DFT results

HSEsol predicts that TiNa<sub>3</sub>CsS<sub>4</sub> [P-43m] has a calculated energy gap of 3.8 eV.
r²SCAN predicts that AuIrO4 [P2/m] (remark: the magnetic order is undecided) has a magnetic moment per atom of 0.0 μB/atom.
HSE06 gives CuSrO<sub>2</sub> [P4<sub>2</sub>/mmc] a maximum on-site magnetic moment of 0.62 μB and a magnetisation μ<sub>0M</sub> of 0.00 T.
r²SCAN predicts that ordered Sr<sub>0.6</sub>Ca<sub>0.4</sub>O [Cmmm] has an average volume per atom of 16 Å3/atom.
r²SCAN gives SnGa<sub>3</sub>V [R-3m] a formation enthalpy of -0.1 eV atom⁻¹.
rev-vdW-DF2 gives Si<sub>5</sub>C<sub>2</sub>F<sub>12</sub> [P-43m] a magnitude of the lattice energy of 98.1 kJ mol⁻¹.
r²SCAN predicts that PtAu2ZrO5 [Pm] has a formation enthalpy of -1.4 eV atom⁻¹.
r2SCAN+rVV10 predicts that WIr<sub>2</sub>Te<sub>6</sub> [R3m] has a calculated energy gap of 0.0 eV.
r²SCAN predicts that Fe<sub>2</sub>NbB<sub>4</sub> [Immm] has an average volume per atom of 9 Å3/atom.
r2SCAN+rVV10 predicts that AlInSe<sub>2</sub>S [P6<sub>1</sub>] has a theoretical density of 4.32 g/cm^3, a ΔE vs. competing phases of 39 meV atom⁻¹ and a cohesion energy of 3.86 eV atom⁻¹.
r²SCAN predicts that Zr<sub>3</sub>BN<sub>5</sub> [P2<sub>1</sub>/m] has a theoretical density of 5.55 g/cm^3, a ΔE vs. competing phases of 90 meV atom⁻¹ and a cohesion energy of 6.87 eV atom⁻¹.
r2SCAN+rVV10 gives BiCo<sub>2</sub>Hf [Pmma] (remark: the magnetic order is undecided) a magnetic moment per atom of 0.6 μB/atom.
r2SCAN+rVV10 gives SnAl<sub>2</sub>CdAs<sub>4</sub> [Pmn2<sub>1</sub>] an average volume per atom of 25 Å3/atom.
r²SCAN gives Cs<sub>8</sub>Na<sub>2</sub>Pb<sub>2</sub>N<sub>3</sub>S<sub>6</sub> [P-1] an average volume per atom of 35 Å3/atom.
r²SCAN gives Ta<sub>2</sub>Si [I4/mcm] (non-spin-polarized) an average volume per atom of 16 Å3/atom.
PBEsol predicts that Al<sub>5</sub>NiSi<sub>2</sub>P<sub>8</sub> [I-4m2] has a formation enthalpy of -0.4 eV atom⁻¹.
rev-vdW-DF2 gives (CH<sub>3</sub>F)<sub>2</sub>(Cl<sub>2</sub>) [P2<sub>1</sub>/c] a magnetic moment per atom of 0.0 μB/atom.
r²SCAN gives Nb3O7 [I4/mmm] an average volume per atom of 14 Å3/atom.
r²SCAN predicts that IrCo<sub>2</sub>Mn [Pmmm] has a magnetic moment per atom of 1.0 μB/atom.
r2SCAN+DMFT at 600 K with a fixed double counting, paramagnetic predicts that Co<sub>5</sub>Ba<sub>2</sub>P<sub>4</sub> [C2/m] has a charge gap of the paramagnetic DMFT solution of 0.0 eV, a mass enhancement m*/m from DFT+DMFT of 1.31, a DMFT electronic specific heat coefficient per formula unit of 17.3 mJ/(mol K²), an instantaneous local moment from dynamical mean-field theory of 1.36 μB and a DMFT persistent local moment of 0.17 μB.
r²SCAN predicts that Co<sub>3</sub>GdB<sub>2</sub> [P6/mmm] (remark: the magnetic order is undecided) has a magnetic moment per atom of 0.0 μB/atom. When Co3GdB2 (P6/mmm) is measured, the saturation moment per atom is 1.09 μB (magnetization at 4.2 K up to 7 T).
r²SCAN predicts that CoMo3S8 [P3m1] (remark: the magnetic order is undecided) has a maximum on-site magnetic moment of 0.26 μB, a magnetisation μ<sub>0M</sub> of 0.00 T, a magnitude of the spin polarization at the Fermi level of 0.00 % and a ferromagnetic stabilization energy relative to the lowest competing magnetic order of -2 meV per magnetic atom.
r²SCAN gives Ni<sub>2</sub>TeO<sub>6</sub> [P312] an average volume per atom of 12 Å3/atom.
r²SCAN predicts that AlNi<sub>18</sub>O<sub>38</sub> [R-3] has a K<sub>0</sub> of 69 GPa.